Compound	Symmetry	System	Method	Remark	Result	lab value
tetragonal Cr2As	P4/nmm	-	r²SCAN	doubtful	density of states within about 0.4 eV of the Fermi level 0.614 states/eV per atom; spin polarisation near the Fermi level 3.80 %; largest spin moment on one atom 3.315 μB	ordered moment = 1.34 μB (for Cr, neutron diffraction)
hexagonal Cu3Pt9B5	P-62m	-	GGA-PBEsol	-	density of states within about 0.4 eV of the Fermi level 0.281 states/eV per atom	-
cubic Rh3Ti	Pm-3m	substitutional iron on the titanium site (Fe_Ti), 1 in 8	GGA-PBEsol	-	density of states within about 0.4 eV of the Fermi level 0.895 states/eV per atom; spin polarisation near the Fermi level 5.06 %; net spin moment of the cell 2.421 μB; largest spin moment on one atom 2.811 μB	-
trigonal Ni6BSi2	P31m	-	GGA-PBEsol	-	density of states within about 0.4 eV of the Fermi level 0.489 states/eV per atom	-
Fe6Co2PtNi	P4mm	Mn substituting for Fe (next to 4 Fe and 4 Ni), 4.17% Mn	r²SCAN	-	density of states within about 0.4 eV of the Fermi level 0.532 states/eV per atom; spin polarisation near the Fermi level -51.29 %; net spin moment of the cell 89.93 μB; largest spin moment on one atom 3.530 μB	-
Co7Cu	Fm-3m	-	r²SCAN	-	density of states within about 0.4 eV of the Fermi level 0.889 states/eV per atom; spin polarisation near the Fermi level -70.78 %; largest spin moment on one atom 1.922 μB	-
monoclinic Ni2TiTe3	P2_1/m	substitutional zirconium on the titanium site (Zr_Ti), 1 in 4	r2SCAN+rVV10	-	density of states within about 0.4 eV of the Fermi level 0.764 states/eV per atom	-
tetragonal GaRu4Ti5	P4/mmm	neutral ruthenium-on-gallium antisite defect (Ru_Ga), 40-atom cell	r²SCAN	-	density of states within about 0.4 eV of the Fermi level 0.431 states/eV per atom	-
tetragonal In3MgSr	I-4m2	substitutional silver on the indium site (Ag_In) (5-fold site), 1 in 15	GGA-PBEsol	-	density of states within about 0.4 eV of the Fermi level 0.325 states/eV per atom	-
trigonal In2Ag3AuNi6	P3m1	neutral indium vacancy (V_In) (13-fold site), 36-atom cell	HSE	-	density of states within about 0.4 eV of the Fermi level 0.490 states/eV per atom	-
monoclinic Pt2ScY	P2_1/m	substitutional tantalum on the yttrium site (Ta_Y), 1 in 8	HSE	-	density of states within about 0.4 eV of the Fermi level 0.391 states/eV per atom	-
tetragonal Ti3CrC2N2	P4mm	substitutional boron on the carbon site (B_C) (next to 1 Cr and 5 Ti), 1 in 8	HSE	doubtful: the cell isn't fully relaxed	density of states within about 0.4 eV of the Fermi level 0.141 states/eV per atom; net spin moment of the cell 0.012 μB; largest spin moment on one atom 2.474 μB	-